Calculated properties

We ran RPBE on a neutral Ga vacancy (V_Ga) (site 4 of 5) in Ga5Al3As8 (P3m1, #156) (48-atom cell, μ_i = μ_i(pure element)) (remark: doubtful: it includes the strain energy of another functional's geometry) and found that its ΔE_f is 2.70 eV.
When In substituting for Cd (In_Cd) in CdMgS2 (P3m1, #156) (site fraction 1/9) is calculated with GGA-PBEsol, the lattice parameter a is 4.094 Å, the lattice parameter c is 6.593 Å, the mean dopant-site bond length (CN = 4) is 2.564 Å and the per-atom volume change ΔV/V_0 is 1.091 %.
When Zr substituting for Ti in TiVSi4 (C2) (1 in 6) is calculated with GGA-PBEsol, the lattice parameter a is 3.469 Å, the lattice parameter b is 13.13 Å, the lattice parameter c is 3.562 Å, the mean dopant-site bond length (CN = 10) is 2.695 Å and the per-atom volume change ΔV/V_0 is 1.649 %.
When BSb (boron antimonide) (F-43m, #216) is calculated with GGA-PBEsol, the volume per atom is 18.3 Å³/atom.
We ran GGA-PBE on neutral antisite Si on the Ge sublattice (Si_Ge) (site 2 of 2) in GeSi2C2Sn (P3m1, #156) (36-atom cell, μ_i = μ_i(pure element)) and found that its ΔE_f is -0.30 eV.
We ran PW91 on Li2BaSi (Pmmn, #59) and found that its density of states within about 0.2 eV of the Fermi energy is 0.116 states/eV per atom.
We ran LDA on Pd (palladium) (remark: doubtful) and found that its density of states within about 0.4 eV of the Fermi energy is 1.576 states/eV per atom.
When the (11-20) Zn2SSe surface (P3m1, #156) (7.9 Å thin film) is calculated with HSE06@PBE, the computed lowest direct band-gap energy E_dir is 3.322 eV.
When Al2Cu (I4/mcm) is measured, the volume is 14.96 Å³/atom (diffraction). We ran MACE-MPA-0 (machine-learned potential) on Al2Cu (P2/m, #10) and found that its volume per atom is 14.5 Å³/atom.
When a two-dimensional crystal of Ga2TeS is calculated with GLLB-SC, the computed band gap is 1.78 eV.
In experiments on Ta2O5 (phase not stated), the band gap is 4.0 eV (n-type). When a neutral O vacancy (site 3 of 3) in Ta2O5 (Pbam) (28-atom cell) is calculated with GGA-PBE, the computed largest eigenvalue gap in the neighborhood of the Fermi level is 2.264 eV and the computed HOMO-LUMO gap is 1.001 eV.
When the (11-20) Cd2AsCl surface (P3m1, #156) (6.8 Å thin film) is calculated with GGA-PBE, the surface energy is 0.14 J/m².